First-principles data

Zn6S3SeTe2 (Cm, #8) | DFT (LDA) (remark: doubtful: it includes the strain energy of another functional's geometry) | ΔH_f -0.5 eV atom⁻¹
PdSi2 (Pnnm, #58) | DFT-r2SCAN | ΔH_f -0.2 eV atom⁻¹
RbBiS2 (R-3m, #166) | DFT-PBEsol | ΔH_f -0.8 eV atom⁻¹
Ba2IrRhAs2F2 (P-4m2, #115) | DFT-PBEsol | ΔH_f -1.9 eV atom⁻¹
HfZn (P4/nmm, #129) | SevenNet-l3i5 (machine-learned potential) (remark: doubtful: it relaxed to a cell whose proportions differ from the given one's by over 8%) | ΔH_f -0.1 eV atom⁻¹
KAu2As (Cmcm) | DFT-r2SCAN | ΔH_f -0.4 eV atom⁻¹
ZrCuAl (Imma, #74) | DFT-PBEsol | ΔH_f -0.4 eV atom⁻¹
Ag2LiSbTe4 (I-42m, #121) | DFT-PBEsol | ΔH_f -0.1 eV atom⁻¹
Co3CuAg4 (P3m1, #156) | DFT-HSE06 (remark: doubtful: it includes the strain energy of another functional's geometry) | ΔH_f 0.1 eV atom⁻¹
RhCo3C (Pm-3m, #221) | DFT-HSE06 (remark: doubtful: it includes the strain energy of another functional's geometry) | ΔH_f 0.1 eV atom⁻¹
Pt3Sn (Fm-3m, #225) | DFT (LDA) | ΔH_f -0.2 eV atom⁻¹ [experiment: Pt3Sn (Pm-3m): formation enthalpy = -200 kJ/mol, or -0.52 eV per atom (give or take 0.022, at 298 K, by direct calorimetry)]
niobium(IV) sulfide (NbS2) (R-3m, #166) | PET-MAD-S 1.6 (machine-learned potential) (remark: doubtful: it includes the strain energy of another functional's geometry) | ΔH_f -1.2 eV atom⁻¹ [experiment: NbS2 (phase not stated): formation enthalpy = -356 kJ/mol (298.15 K)]
Pd6TeSe7 (Cm, #8) | rVV10 | ΔH_f -0.2 eV atom⁻¹
AgCo4MnSe8 (F-43m) | PET-OMat-S (machine-learned potential) | ΔH_f -0.3 eV atom⁻¹
Ti2CuAl4 (R-3m, #166) | DFT-r2SCAN | ΔH_f -0.1 eV atom⁻¹
Ba2HfBiO6 (P-1) | DFT-r2SCAN | ΔH_f -2.8 eV atom⁻¹